We ran r2SCAN+rVV10 on F$_{14}$H$_7$Li$_4$Mg$_6$Rb$_5$ (space group Cmmm, No. 65) and found that its mean atomic volume is 12 Å3/atom.
We ran r2SCAN+U on Ag2BiNi2V2O8(AsO4) (space group Cc) and found that its mean atomic volume is 13 Å3/atom.
We ran r2SCAN+rVV10 on MoBe2C2 (space group P-3m1) and found that its mean atomic volume is 8 Å3/atom.
When La$_3$MnN$_5$ (space group I4/mcm, No. 140) is calculated with r2SCAN, the mean atomic volume is 15 Å3/atom.
We ran r2SCAN on AsSSc (space group P3m1, No. 156) and found that its mean atomic volume is 21 Å3/atom.
We ran r2SCAN on BaNi$_2$P$_2$ (space group I4/mmm, No. 139) and found that its mean atomic volume is 18 Å3/atom.
When Ge$_4$Ni$_5$O$_{13}$ (space group C2, No. 5) is calculated with r2SCAN+U, the mean atomic volume is 11 Å3/atom.
We ran r2SCAN on LiMgN$_6$Zr$_4$ (space group Pmmm, No. 47) and found that its mean atomic volume is 12 Å3/atom.
We ran r2SCAN+rVV10 on AgMgHgAlO4 (space group P2/m) and found that its mean atomic volume is 12 Å3/atom.
We ran r2SCAN on ordered Ge$_{0.5}$Si$_{0.5}$ (space group P2$_1$, No. 4) and found that its mean atomic volume is 21 Å3/atom.
When C$_2$Mg$_2$O$_3$Ti$_3$ (space group R$\bar{3}$m, No. 166) is calculated with r2SCAN, the mean atomic volume is 10 Å3/atom.
When La$_2$Nd$_2$O$_5$ (space group C2/m, No. 12) is calculated with r2SCAN, the mean atomic volume is 18 Å3/atom.
We ran HSE06 on Lu$_2$O$_7$Sn$_2$ (space group P4$_1$2$_1$2, No. 92) and found that its mean atomic volume is 14 Å3/atom.
When B$_{10}$Nb$_2$Y$_2$Zr (space group P6mm, No. 183) is calculated with r2SCAN, the mean atomic volume is 10 Å3/atom.
We ran r2SCAN on GeSn$_5$ (space group Ccce, No. 68) and found that its mean atomic volume is 34 Å3/atom.
We ran r2SCAN+rVV10 on nasonite (Ca$_4$Cl$_2$O$_{21}$Pb$_6$Si$_6$) and found that its mean atomic volume is 15 Å3/atom. Experimentally, it has a volume of 14.97 Å³/atom (diffraction).
When Cd$_3$Cu$_9$S$_{13}$Sb$_3$Sn (space group R3c, No. 161) is calculated with HSE06, the mean atomic volume is 21 Å3/atom.
We ran r2SCAN on TiO2-II (space group Pbcn) and found that its mean atomic volume is 10 Å3/atom. As measured, TiO2 (P42/mnm) has a volume of 10.39 Å³/atom (diffraction).
When H$_4$PtSr (space group P4/mmm, No. 123) is calculated with r2SCAN+rVV10, the mean atomic volume is 13 Å3/atom.
When AgBiP$_2$Se$_6$ (space group R3, No. 146) is calculated with r2SCAN, the mean atomic volume is 27 Å3/atom. Experimentally, AgBiP2Se6 (R-3) has a volume of 25.30 Å³/atom (293 K, diffraction).
We ran r2SCAN on GeSi$_2$ (space group R$\bar{3}$m, No. 166) and found that its mean atomic volume is 21 Å3/atom.
We ran r2SCAN on Pa$_3$PdSn$_3$Tc$_2$ (space group P$\bar{6}$2m, No. 189) and found that its mean atomic volume is 21 Å3/atom.
We ran r2SCAN on Ag$_2$SiTe$_4$Zn (space group I$\bar{4}$2m, No. 121) and found that its mean atomic volume is 30 Å3/atom.
We ran r2SCAN on NiAs-type PtSb (space group P6$_3$/mmc, No. 194) and found that its mean atomic volume is 21 Å3/atom. Experimentally, PtSb (P63/mmc) has a volume of 20.10 Å³/atom (diffraction).
We ran r2SCAN+rVV10 on Cl$_4$Ga$_4$Hf$_8$N$_8$S$_2$Zn$_3$ (space group P$\bar{3}$, No. 147) and found that its mean atomic volume is 17 Å3/atom.
When As$_7$Ba$_2$Cd$_4$CeLiSr$_2$ (space group R3m, No. 160) is calculated with r2SCAN, the mean atomic volume is 27 Å3/atom.
We ran r2SCAN+rVV10 on As$_4$Ba$_4$Hf (space group P$\bar{4}$3n, No. 218) and found that its mean atomic volume is 35 Å3/atom.
We ran r2SCAN+rVV10 on Al$_2$O$_2$Se (space group Cmc2$_1$, No. 36) and found that its mean atomic volume is 15 Å3/atom.
When BGaO$_3$ (space group Cmcm, No. 63) is calculated with r2SCAN, the mean atomic volume is 9 Å3/atom. In experiments on BGaO3 (R-3c), the volume is 8.53 Å³/atom (100 K, diffraction).
We ran r2SCAN on 9R diamond (C) and found that its mean atomic volume is 6 Å3/atom. Experiment gives C (Fd-3m) a volume of 5.67 Å³/atom (diffraction).
We ran r2SCAN on Mo$_3$O$_{12}$Rb$_2$Te (space group R3, No. 146) and found that its mean atomic volume is 16 Å3/atom.
We ran r2SCAN on NSnTi$_3$ (space group Cmcm, No. 63) and found that its mean atomic volume is 15 Å3/atom.